Computed values

Task: estimate the rigid-ion Morse (force field) result for ilmenite-type ZnSnO3 [R-3].
Answer: elastic constant C44 40.33 GPa

Q: What does PBEsol give for tetragonal ordered Sc0.5Ga0.5N [P4/mmm]?
A: The bulk modulus is 207 GPa.

Q: What does PBEsol give for V4C3N [Pm-3m]?
A: The formation energy is -0.65 eV/atom.

Q: What does SevenNet-0 (machine-learned potential) give for orthorhombic VLiAsO5 [Pnma]?
A: The volume is 11.9 Å³/atom.
Measurements on it find a volume of 11.39 Å³/atom (diffraction).

Task: estimate the PBEsol result for trigonal CaMg2AsBi [P3m1].
Answer: bulk modulus 45 GPa

Q: What does PBE+D3(BJ) give for Bi4P3Cl3 [C2/m] (-2.25% biaxial strain in the (001) plane)?
A: The volume is 24.5 Å³/atom.

Q: What does HSE06@PBE give for orthorhombic CdMg3N2I2 [Cmm2] (under uniaxial strain of +2.4% in the [010] direction) (remark: doubtful: the step to a band edge, which was taken from another method's bands, may not hold here)?
A: The calculated smallest direct gap is 1.652 eV.

Q: What does PBEsol+D3(BJ) give for trigonal LiNa2F3 [P-3m1] (-1% biaxial strain parallel to (0001))?
A: The energy relative to the unstrained cell is 0.678 meV/atom and the mean in-plane stress, positive in tension is -1.077 GPa.

Task: estimate the SevenNet-0+D3(BJ) (machine-learned potential) result for monoclinic B2NP [Cm].
Answer: formation energy -0.49 eV/atom

Task: estimate the PBE result for rhombohedral ordered MnSi0.25Ge0.75 [R3] (+1.5% biaxial strain parallel to (11-20)).
Answer: lattice constant c 8.211 Å, density 7.269 g/cm³, mean distance to the nearest neighbour 2.405 Å, shortest distance from Ge to its first shell of neighbours 2.406 Å, longest distance from Ge to its first shell of neighbours 2.981 Å and strain normal to the (11-20) plane -1.042 %

Task: estimate the PBE result for tetragonal Ni3PdSi8 [P4/mmm].
Answer: density 4.948 g/cm³, mean distance to the nearest neighbour 2.377 Å, lattice constant a 3.847 Å, lattice constant c 11.50 Å and mean distance from the Pd site to its 8 nearest neighbours 2.521 Å

Q: What does PET-OMAD-S+D3(BJ) (machine-learned potential) give for trigonal MoWS2Te2 [P3m1] (-2% biaxial strain parallel to (0001))?
A: The energy relative to the unstrained cell is 11.02 meV/atom and the mean in-plane stress, positive in tension is -4.835 GPa.